SG4 predicts that HfTa4CN3 in Cm has a calculated band gap of 0.00 eV.

HSEsol predicts that the (11-20) facet of cadmium sulfide CdS in R3m (thickness t = 10.3 Å) has a calculated band gap of 2.52 eV. When bulk CdS (P63mc) is measured, the band gap is 2.42 eV.

sX-LDA gives MoSi2-type OsAl2 (001) (thickness t = 8.3 Å) a calculated band gap of 0.00 eV.

r²SCAN predicts that Sr3CoC3N3 in P63/m has a calculated band gap of 1.24 eV.

HSEsol gives intermetallic Ti2In (010) in Cmcm (thickness t = 14.4 Å) a calculated band gap of 0.00 eV.

GGA-PBEsol predicts that intermetallic Sc5TiIn6 (001) in Immm (thickness t = 13.3 Å) has a calculated band gap of 0.00 eV.

HSE06+D3 gives TeS2 in C2 a calculated band gap of 2.18 eV.

HSE predicts that NiPtAl in Pnma has a calculated band gap of 0.00 eV.